{"compound": "Pt2CuAl5", "space_group": "Pm", "method": "PBEsol", "mean density of states in a window of roughly ±0.2 eV centred on E_F [states/eV per atom]": 0.302}
{"compound": "MnZnTi₂O₆", "space_group": "R3", "method": "MACE-MPA-0 (machine-learned potential)", "B_0 [GPa]": 175}
{"compound": "GeFe₂O₄", "space_group": "I4₁/amd", "method": "r2SCAN", "highest spin moment of any atom [μ_B]": 3.630, "experiment": "GeFe2O4 (Fd-3m): ordered moment = 4.05 μB (for Fe, 1.8 K, neutron powder diffraction)"}
{"compound": "AuSn₂", "space_group": "Fm3̄m", "method": "PBEsol", "min. optical phonon freq. at Γ (imag. as negative) [cm⁻¹]": 106.2}
{"compound": "Cd₂MgSe₃", "space_group": "P3m1", "method": "LDA", "Hill shear modulus [GPa]": 14.63, "Young's modulus E in the Hill approximation [GPa]": 40.57, "elastic constant C11 [GPa]": 85.03, "elastic constant C12 [GPa]": 49.67, "elastic constant C13 [GPa]": 44.35}
{"compound": "Al₂NP", "space_group": "P3̄m1", "method": "rev-vdW-DF2", "formation energy per atom [eV per atom]": -0.37}
{"compound": "HfTiO₄", "space_group": "I4̄m2", "system": "+1.5% (110) biaxial strain", "method": "LDA", "remark": "doubtful", "harmonic average of the effective mass of holes over crystal directions [mₑ]": 2.636}
{"compound": "Nb₃Pt₃SnGeSi₂", "space_group": "Pm", "method": "PBEsol", "mean atomic volume [A^3/atom]": 16.9}
{"compound": "L12 Fe₃Al", "space_group": "Pm3̄m", "system": "ISPIN = 1", "method": "WC", "remark": "doubtful: it includes the strain energy of another functional's geometry", "relative energy vs. the run started from ferromagnetic order [meV per Fe atom]": 323.1}
{"compound": "HfZr₂VN₄", "space_group": "P4mm", "method": "MACE-MPA-0 (machine-learned potential)", "B_0 [GPa]": 249}
{"compound": "Sn₃PtS₆Se₂", "space_group": "Cm", "system": "under 1 GPa pressure", "method": "GLLB-SC", "calculated minimum direct band gap [eV]": 1.376}
{"compound": "CoPd3Ge2Si2", "space_group": "Pm", "system": "at 3 GPa", "method": "LDA", "mean atomic volume [A^3/atom]": 13.9}